Calculated properties

According to r²SCAN, Tb₂Fe₁₂As₇ (terbium iron arsenide) [P6̄] has a volume of 15 A^3/atom. Measurements on HfO2 (Pbca) find a volume of 11.04 Å³/atom (diffraction). According to r²SCAN, HfO₂ (hafnium oxide) [Pbca] has a volume of 13 A^3/atom.